Computed values

At the HSEsol level, Ca$_{2}$CdIn(OH)S$_{4}$ [P$\bar{3}$m1, no. 164] shows a calculated E$_{gap}$ of 2.8 eV.
According to DFT-r2SCAN, Pb3HgRu4O14 [R-3m] has a volume of 12 Å³ per atom.
According to DFT-r2SCAN, CsCa$_{3}$Nb$_{8}$O$_{16}$ [P2/c, no. 13] has a formation energy of -2.8 eV/atom.
At the DFT-r2SCAN level, MoPd$_{2}$ [Immm, no. 71] shows a volume of 15 Å³ per atom.
At the DFT-r2SCAN level, SrPd [Fm$\bar{3}$m, no. 225] (NSP calculation) shows a volume of 29 Å³ per atom.
According to DFT-r2SCAN, β-V$_{2}$O(PO$_{4}$) [I4$_{1}$/amd, no. 141] has a crystal density of 3.94 g cm⁻³, a decomposition energy ΔE$_{d}$ (compound minus competing phases) of -12 meV atom⁻¹, a cohesive energy (E$_{coh}$) of 5.91 eV/atom and a DOS at E$_{F}$ of 0.13 per eV per atom.
At the DFT-r2SCAN level, Hf$_{2}$TiGe$_{2}$ [P4/mbm, no. 127] shows a maximum local magnetic moment of 0.79 μ_B, a J$_{s}$ of 0.00 T, an abs(P(E$_{F}$)) of 0.00 % and a min(E$_{non}$-FM) − E$_{FM}$ of -55 meV per magnetic atom.
According to r2SCAN+U, a neutral oxygen-site vacancy in nickel orthosilicate [Imma, no. 74] has a change in net spin moment caused by a single vacancy of 0.00 μ_B.
According to DFT-r2SCAN, SrSn$_{5}$As$_{4}$ [P2/m, no. 10] has a B$_{0}$ of 46 GPa.
According to DFT-r2SCAN, Y$_{7}$V$_{8}$O$_{24}$ [P1, no. 1] has a formation energy of -3.2 eV/atom.
According to DFT-r2SCAN, Y$_{3}$As$_{2}$Se [Immm, no. 71] has a formation energy of -2.0 eV/atom.
According to DFT-HSE06, Ge$_{2}$SeS [Pmc2$_{1}$, no. 26] has a calculated E$_{g}$ (direct) of 1.63 eV, a calculated E$_{g}$^SOC of 1.58 eV, a crystal density of 4.63 g cm⁻³ and a decomposition energy ΔE$_{d}$ (compound minus competing phases) of 63 meV atom⁻¹. Measurements on Ge2SeS (alloy, Pnma) find a smallest direct gap of 1.38 eV (polarised absorption and photoreflectance) and a band gap of 1.28 eV (optical absorption).
At the DFT-r2SCAN level, triiron tetraselenide [Fd$\bar{3}$m, no. 227] shows a crystal density of 5.67 g cm⁻³, a decomposition energy ΔE$_{d}$ (compound minus competing phases) of 58 meV atom⁻¹, a cohesive energy (E$_{coh}$) of 3.80 eV/atom and a DOS at E$_{F}$ of 0.79 per eV per atom. As measured, Fe3Se4 (monoclinic, pseudo NiAs type, C2/m) has a density of 6.52 g/cm³ (powder, 293 K, X-ray density from cell, neutron diffraction).
At the DFT-r2SCAN level, CaLaN$_{3}$ [Cmcm, no. 63] shows a rigidity modulus of 54 GPa and an elastic modulus (E) of 135 GPa.
At the DFT-HSE06 level, BiSc$_{3}$(BO$_{3}$)$_{4}$ [C2/c, no. 15] shows a calculated E$_{gap}$ of 5.4 eV.
According to DFT-r2SCAN, Y$_{3}$Sc$_{3}$MoSb$_{2}$ [P$\bar{6}$2m, no. 189] has a total magnetic moment per atom of 0.0 μB/atom.
According to DFT-r2SCAN, V$_{4}$Mn$_{5}$Co [P4/m, no. 83] has a rigidity modulus of 83 GPa and an elastic modulus (E) of 200 GPa.
At the DFT-r2SCAN level, scandium disilicate [P4$_{1}$2$_{1}$2, no. 92] shows a formation energy of -3.4 eV/atom.
At the DFT-r2SCAN level, Ga$_{2}$Al$_{4}$CrV$_{4}$SiO$_{24}$ [P1, no. 1] shows a formation energy of -2.6 eV/atom.
At the DFT-r2SCAN level, barium tetraborate [Pmn2$_{1}$, no. 31] shows a calculated E$_{gap}$ of 7.5 eV.
According to DFT-r2SCAN, Na$_{6}$Ca$_{4}$(O$_{2}$)(SO$_{4}$)$_{6}$ [P1, no. 1] has a formation energy of -2.1 eV/atom.
According to r2SCAN+rVV10, IrPS [Pca21] has a volume of 15 Å³ per atom.
At the RPBE level, the (111) surface of L12 Mn3Ir [Pm-3m] shows an E$_{ads}$(H) from RPBE of -0.49 eV, a *OH adsorption energy ΔE from RPBE of -0.73 eV and a RPBE ΔΔE_ads (H − OH) of 0.24 eV.
At the DFT-r2SCAN level, BaPd [Cmcm, no. 63] shows a volume of 31 Å³ per atom.